DFT results

| Compound | Space group | measured | Functional | Remark | Result |
|---|---|---|---|---|---|
| triclinic CrO<sub>2</sub>(OH) | P1 | - | r²SCAN | - | largest atomic moment 1.57 μB; magnetisation 0.00 T; lead of parallel spins over the best other order -4 meV per magnetic atom |
| hexagonal Co<sub>2</sub>P (dicobalt phosphide) | P-62m | - | PBE | - | largest atomic moment 0.82 μB; magnetisation 0.39 T; size of the spin polarisation at Fermi level 86 %; lead of parallel spins over the best other order 23 meV per magnetic atom |
| rhombohedral Sr<sub>2</sub>CmTaO<sub>6</sub> | R3 | - | r²SCAN | the magnetic order is undecided | largest atomic moment 6.29 μB; magnetisation 0.00 T; lead of parallel spins over the best other order 0.0 meV per magnetic atom |
| monoclinic EuAu<sub>2</sub>InO<sub>4</sub> | P2/m | - | r²SCAN | - | largest atomic moment 6.03 μB; magnetisation 0.54 T; size of the spin polarisation at Fermi level 92 %; lead of parallel spins over the best other order 1 meV per magnetic atom |
| VCoBe2 | I4/mmm | - | r²SCAN | - | largest atomic moment 1.07 μB; magnetisation 0.00 T; size of the spin polarisation at Fermi level 0.0 %; lead of parallel spins over the best other order -34 meV per magnetic atom |
| tetragonal Fe<sub>4</sub>GeN<sub>5</sub> | I-4 | - | r²SCAN | - | largest atomic moment 3.22 μB; magnetisation 0.00 T; lead of parallel spins over the best other order -488 meV per magnetic atom |
| tetragonal CoBe<sub>2</sub>Zn<sub>2</sub> | I4/mmm | - | r²SCAN | the magnetic order is undecided | largest atomic moment 0.68 μB; magnetisation 0.00 T; size of the spin polarisation at Fermi level 0.0 %; lead of parallel spins over the best other order -1 meV per magnetic atom |
| RbMnCrF6 | F-43m | - | r2SCAN+U | - | largest atomic moment 4.26 μB; magnetisation 0.70 T; lead of parallel spins over the best other order 8.3 meV per magnetic atom |
| orthorhombic NaFeF<sub>4</sub> (sodium tetrafluoroferrate) | Cmmm | - | r2SCAN+U | - | largest atomic moment 4.02 μB; magnetisation 0.00 T; lead of parallel spins over the best other order -9 meV per magnetic atom |
| tetragonal EuOs<sub>3</sub>Si<sub>3</sub> | I4/mmm | - | r²SCAN | - | largest atomic moment 6.62 μB; magnetisation 0.68 T; size of the spin polarisation at Fermi level 36 %; lead of parallel spins over the best other order 19 meV per magnetic atom |
| monoclinic Cs<sub>2</sub>NaFe(CN)<sub>6</sub> (cesium sodium hexacyanoferrate(III)) | P2<sub>1</sub>/c | - | r²SCAN | the magnetic order is undecided | largest atomic moment 0.87 μB; magnetisation 0.04 T; lead of parallel spins over the best other order 0.0 meV per magnetic atom |
| tetragonal ScRe<sub>2</sub>O<sub>6</sub> | P4<sub>2</sub>/mnm | - | r²SCAN | - | largest atomic moment 0.99 μB; magnetisation 0.00 T; size of the spin polarisation at Fermi level 0.0 %; lead of parallel spins over the best other order -102.9 meV per magnetic atom |
| rhombohedral Zr<sub>2</sub>Mo<sub>3</sub>Co | R-3m | - | r²SCAN | - | largest atomic moment 1.57 μB; magnetisation 0.00 T; size of the spin polarisation at Fermi level 0.0 %; lead of parallel spins over the best other order -23 meV per magnetic atom |
| tetragonal double perovskite Sr<sub>2</sub>NiOsO<sub>6</sub> | - | - | r2SCAN+U | - | largest atomic moment 1.74 μB; magnetisation 0.38 T; size of the spin polarisation at Fermi level 100 %; lead of parallel spins over the best other order 21 meV per magnetic atom |
| orthorhombic MnU<sub>2</sub>O<sub>6</sub> | Immm | - | r2SCAN+U | - | largest atomic moment 4.36 μB; magnetisation 0.00 T; lead of parallel spins over the best other order -2.3 meV per magnetic atom |
| Mg2TcO4 | Imma | - | HSE06 | - | largest atomic moment 1.73 μB; magnetisation 0.00 T |
| cubic Ni<sub>2</sub>GaO<sub>4</sub> | Fd-3m | - | r2SCAN+U | - | largest atomic moment 1.48 μB; magnetisation 0.50 T; size of the spin polarisation at Fermi level 100 %; lead of parallel spins over the best other order 21 meV per magnetic atom |
| marcasite-type NiSe2 | Pnnm | - | r²SCAN | - | largest atomic moment 1.18 μB; magnetisation 0.00 T |
| monoclinic CoMnO<sub>4</sub>H | P2/m | - | PBE | - | largest atomic moment 2.24 μB; magnetisation 0.00 T; lead of parallel spins over the best other order -74 meV per magnetic atom |
| orthorhombic TlMnO(PO<sub>4</sub>) | Pnma | - | r2SCAN+U | - | largest atomic moment 4.10 μB; magnetisation 0.00 T; lead of parallel spins over the best other order -3 meV per magnetic atom |
| ScCoGe | Pnma | - | r²SCAN | - | largest atomic moment 0.98 μB; magnetisation 0.00 T; size of the spin polarisation at Fermi level 0.0 %; lead of parallel spins over the best other order -38 meV per magnetic atom |
| hexagonal ScMn<sub>6</sub>Ge<sub>6</sub> | P6/mmm | ordered moment = 1.94 μB (for Mn, 300 K, neutron powder diffraction) | r²SCAN | - | largest atomic moment 2.42 μB; magnetisation 0.00 T; size of the spin polarisation at Fermi level 0.0 %; lead of parallel spins over the best other order -15 meV per magnetic atom |
| hexagonal NbMnGe | P-62m | - | PBE | - | largest atomic moment 2.16 μB; magnetisation 0.00 T; size of the spin polarisation at Fermi level 0.0 %; lead of parallel spins over the best other order -127 meV per magnetic atom |
| rhombohedral MnFeO<sub>3</sub> | R-3 | - | r2SCAN+U | the magnetic order is undecided | largest atomic moment 3.95 μB; magnetisation 0.00 T; lead of parallel spins over the best other order -114 meV per magnetic atom |
| EuIrP | P213 | - | r²SCAN | - | largest atomic moment 6.72 μB; magnetisation 1.31 T; size of the spin polarisation at Fermi level 79 %; lead of parallel spins over the best other order 3 meV per magnetic atom |
| C-type YbDS | - | - | r²SCAN | - | largest atomic moment 0.95 μB |
| BaMn3O4 | P21/m | - | r2SCAN+U | - | largest atomic moment 3.97 μB; magnetisation 0.48 T; lead of parallel spins over the best other order -126.2 meV per magnetic atom |
| cubic manganese hexafluorozirconate | - | - | r2SCAN+U | - | largest atomic moment 4.28 μB; magnetisation 0.00 T; lead of parallel spins over the best other order -1 meV per magnetic atom |
| rhombohedral Ta<sub>3</sub>V<sub>3</sub>IrAu | R3 | - | r²SCAN | - | largest atomic moment 0.68 μB; magnetisation 0.06 T; size of the spin polarisation at Fermi level 19 %; lead of parallel spins over the best other order -4.9 meV per magnetic atom |
| monoclinic NaFe<sub>2</sub>O<sub>2</sub>N | P2<sub>1</sub> | - | HSE06 | - | largest atomic moment 3.67 μB; magnetisation 0.00 T; lead of parallel spins over the best other order -435 meV per magnetic atom |
| tetragonal CrVO<sub>4</sub> (chromium orthovanadate) | P-42<sub>1</sub>m | CrVO4 (Cmcm): ordered moment = 2.1 μB (for Cr, 4.2 K) | PBE+U | - | largest atomic moment 2.36 μB; magnetisation 0.58 T; lead of parallel spins over the best other order 13 meV per magnetic atom |
| rhombohedral Zr<sub>2</sub>V<sub>3</sub>Mn | R-3m | - | r²SCAN | - | largest atomic moment 2.73 μB; magnetisation 0.20 T; size of the spin polarisation at Fermi level 53 %; lead of parallel spins over the best other order -66 meV per magnetic atom |